First-principles data

crystal  space group  system  measured  theory  remark  result
PbBi2SnO6  R3  -  -  LDA  doubtful: the cell is unstable against strain in DFT  Voigt–Reuss–Hill shear modulus 14.06 GPa; E_VRH 40.14 GPa; elastic stiffness c11 159.8 GPa; elastic stiffness c12 142.2 GPa; elastic stiffness c13 72.90 GPa; elastic stiffness c33 75.44 GPa
rhombohedral Ga4HgP4Te  No. 160  -2.4% biaxial strain in the (0001) plane  -  HSE06  -  strain energy 13.80 meV per atom; average of the two in-plane principal stresses (tension taken as positive) -4.220 GPa
rhombohedral AlTi2C  No. 166  -  -  LDA  -  enthalpy of formation -0.72 eV per atom
triclinic ZnCoI3Br  No. 1  -  -  SCAN0  -  max. atomic spin moment ms 2.676 μ_B
Ti3Cu  Pm-3n  -  -  MACE-MPA-0 (machine-learned potential)  -  bulk modulus K 114 GPa
hexagonal AlInO2  No. 194  -  -  PET-OMAD-S (machine-learned potential)  -  bulk modulus K 161 GPa
hexagonal GaAuZr4N2  No. 187  -  -  GGA-PBEsol  without LO-TO splitting  maximum zone-center phonon frequency (no LO-TO splitting) 518 cm⁻¹
tetragonal Cr2La2O3Se2  No. 139  -  -  WC  not the ground state  net spin moment 0.88 μ_B/atom
GaN  -  -  volume 11.52 Å³/atom (diffraction)  GFN1-xTB (tight binding)  -  V/N 13.0 Å³ per atom
trigonal Ga2Au2MgSr  No. 164  -  -  SevenNet-0 (machine-learned potential)  -  elastic stiffness c44 8.47 GPa; Poisson's ratio (Voigt–Reuss–Hill average) 0.390; isotropic aggregate VP 2.946 km s⁻¹; aggregate shear-wave velocity VS 1.252 km s⁻¹; elastic-constant Debye temperature TD 150.3 K
HfSnSe2Te2  P-3m1  -  -  rev-vdW-DF2  -  enthalpy of formation -0.65 eV per atom
B8 BaO  -  -1.2% uniaxial strain along [1-100]  -  PBEsol+D3(BJ)+SOC  -  min. optical phonon freq. at Γ (imag. as negative) 87.11 cm⁻¹
Sn3Ge8Pb  P3m1  -  -  r²SCAN  -  min. optical phonon freq. at Γ (imag. as negative) 27.29 cm⁻¹
kesterite SnZnCu2S4  -  +2.4% biaxial strain in the (001) plane, other dimensions held  -  BEEF-vdW  -  computed band gap 0.00 eV
Fe2CoGe  P4/mmm  +1% biaxial strain in the (100) plane, other dimensions held  -  optB88-vdW  -  average DOS within approximately ±0.2 eV of the Fermi level 0.976 states/eV per atom; avg. Fermi velocity vF 1.864 10⁵ m/s; spin polarisation near the Fermi level -69.08 %; max. atomic spin moment ms 2.341 μ_B
Ni3SnN  Pm-3m  -  -  vdW-DF3-opt2  -  V/N 11.7 Å³ per atom
Nb4WCr  P4/mmm  -  -  r²SCAN  -  computed band gap 0.00 eV
trigonal RbSi  No. 156  -  -  r2SCAN+D3(BJ)  -  average DOS within approximately ±0.2 eV of the Fermi level 0.317 states/eV per atom; avg. Fermi velocity vF 3.651 10⁵ m/s
hexagonal La2O3  -  +3% uniaxial strain along [11-20], other dimensions held  unstrained La2O3 (P-3m1): electronic permittivity 4 (refractive index squared), refractive index 2.03 (at 589 nm)  r2SCAN+D3(BJ)-ATM  -  orientationally averaged electronic relative permittivity εr,∞ 4.433; zero-frequency electronic refractive index (directional average) 2.106
orthorhombic ScMg3S4  No. 65  -  -  GGA-PBEsol  -  electron-phonon coupling constant λ 0.206; electronic mean free path at T = 300 K 8.307 nm
CaCuGeH  P4/nmm  -  -  GGA-PBEsol  -  V/N 15.0 Å³ per atom
hexagonal MoO3  No. 173  +2.4% biaxial strain in the (10-10) plane, other dimensions held  MoO3 (orthorhombic alpha-MoO3, Pnma): smallest direct gap 3.2 eV (nanostructure, diffuse reflectance spectroscopy)  HSE06  -  computed lowest direct bandgap 3.841 eV
CaCuF4  P21/c  -  -  GGA-PBEsol  without LO-TO splitting  maximum zone-center phonon frequency (no LO-TO splitting) 487 cm⁻¹
W4S5Se3  P3m1  -  -  CHGNet 0.3.0+D3(BJ) (machine-learned potential)  without LO-TO splitting  maximum zone-center phonon frequency (no LO-TO splitting) 424 cm⁻¹